Calculated properties

Crystal	Space group	System	Method	Remark	Magnetic moment [μB/atom]	measured
TaTiCo6Al4	Pmm2	-	optB86b-vdW	-	0.2	-
TiCrCl6	-	freestanding sheet	DFT-PBEsol	-	0.5	-
TiClF	P63/mmc	-	DFT-PBEsol	-	0.3	-
TiRuO4	Cmmm	(010) surface, 13.3 Å film	revPBE	-	0.2	-
Fe3Sn	-	thin (0001)-oriented layer, about 8 Å thick, with silicon in place of the outermost tin	DFT-r2SCAN	-	2.0	-
H4MgMnO4	-	sheet	DFT-r2SCAN	not the ground state	0.5	-
Cr2I3Br3	-	freestanding sheet	DFT-r2SCAN	-	0.8	-
Co3FeNi2P4	Pm	-	DFT-PBE	-	0.1	-
EuAl2Ga2	I4/mmm	-	DFT-r2SCAN	-	1.4	saturation moment per atom 1.4 μB (tetragonal ordered BaAl4-type, Al on 4d and Ga on 4e, single crystal, 1.8 K, magnetisation isotherms up to 7 T)
CuNi3	-	thin (111)-oriented layer, ~8 Å thick	DFT-PBE	-	0.4	-
Co3Cu	C2/m	-	LAK	-	1.4	-
(001) Co2Cu surface	P2/m	12.1 Å thick film	r2SCAN+rVV10	-	1.2	-
CrPt3Se8	P2/m	freestanding sheet, 1-layer	DFT-HSE06	-	0.2	-
TaNbC	-	thin (11-20)-oriented layer, about 9 Å thick, with vanadium in place of the outermost tantalum	DFT-r2SCAN	-	0.2	-
GdYGe2	Amm2	-	DFT (LDA)	-	1.8	-
(101) BaCr2As2 surface	I4/mmm	3.8 Å thick film	DFT-PBEsol	not the ground state	1.6	-